DFT-PBEsol gives a film with its surfaces parallel to the (001) planes of Nb₂Ru (about 10 Å thick, with Al for the outermost Nb) a density of electronic states g(E) within roughly 0.2 eV on either side of the Fermi level of 0.520 states/eV per atom.
hybrid DFT (HSE06) predicts that monoclinic W₂O₃Br₄ in C2/m, #12 has a computed band gap Eg of 0.00 eV.
DFT (r2SCAN) predicts that the (110) tetragonal HfPdCu surface in P4/mmm, #123 (7.1 Å film) has a density of electronic states g(E) within roughly 0.2 eV on either side of the Fermi level of 0.610 states/eV per atom.
DFT (r2SCAN) predicts that S replacing O in scheelite-type calcium molybdate (1 in 16) has a computed maximum gap around the Fermi energy of 2.550 eV and a computed energy of the lowest unoccupied state relative to the highest occupied state of 2.550 eV. Experiment gives undoped CaMoO4 (I41/a) a band gap of 3.87 eV (powder, optical band gap).
HSEsol predicts that Ge replacing Al (next to 4 Ag and 8 Al) in monoclinic Ag₆Al₅ in Cm, #8 (1 in 15) has a density of electronic states g(E) within roughly 0.4 eV on either side of the Fermi level of 0.265 states/eV per atom.
r2SCAN+rVV10 predicts that a neutral missing Cd atom (site 3 of 5) in monoclinic Cd₅ZnS₂Se₄ in Cm, #8 (36-atom cell, from the pure elements) has a formation energy of 4.00 eV.
DFT (r2SCAN) gives hexagonal Hf₃Ti₃CuTe₂ in P-62m, #189 a density of electronic states g(E) within roughly 0.4 eV on either side of the Fermi level of 0.645 states/eV per atom and an alloy formation enthalpy from the P-62m parent compounds Hf₆CuTe₂ and Ti₆CuTe₂ of 53.74 meV atom⁻¹.
DFT-PBEsol predicts that rhombohedral Sc₄Tl₃InSe₈ in R-3m, #166 has a B0 of 49 GPa.
DFT-PBEsol gives Bi replacing In (next to 2 Sb and 4 Se) in tetragonal In₂SbSe in P4/mmm, #123 (1 in 16) (remark: doubtful) a ΔE_sub of 0.31 eV.
mBEEF gives the (010) surface of MgCdSSe in Pm (10.4 Å film) an ionization potential (IP) of 6.50 eV.
r2SCAN+D3(BJ)-ATM predicts that the (001) orthorhombic magnesium orthogermanate surface in Fddd, #70 (5.4 Å film) has an E_vac − E_CBM of 3.33 eV.
hybrid DFT (HSE06) predicts that Mg2Zn5STe6 in R3m has a lattice constant a of 4.333 Å and a c of 74.62 Å.
DFT-PBEsol predicts that Cl substituting for N (site 2 of 2) in Nb4Cr4CN3 in Amm2 (1 in 6) has a ΔE_sub of 4.68 eV.
DFT-PBEsol gives cubic iron in Fm-3m, #225 (remark: doubtful) a density of electronic states g(E) within roughly 0.2 eV on either side of the Fermi level of 1.623 states/eV per atom, an average band velocity magnitude at EF of 3.741 10⁵ m/s and a max. atomic spin moment ms of 0.056 Bohr magnetons. In the lab, Fe (γ, Fm-3m) shows an ordered moment of 0.7 μB (for Fe, neutron diffraction).
DFT (r2SCAN) gives Se replacing Te in a sheet of Li₂TeI₆ (1 in 7) an E_vac − E_CBM of 4.53 eV.
MS0 gives Mg substituting for W in W2C in P-31m (1 in 18) a density of electronic states g(E) within roughly 0.4 eV on either side of the Fermi level of 0.465 states/eV per atom.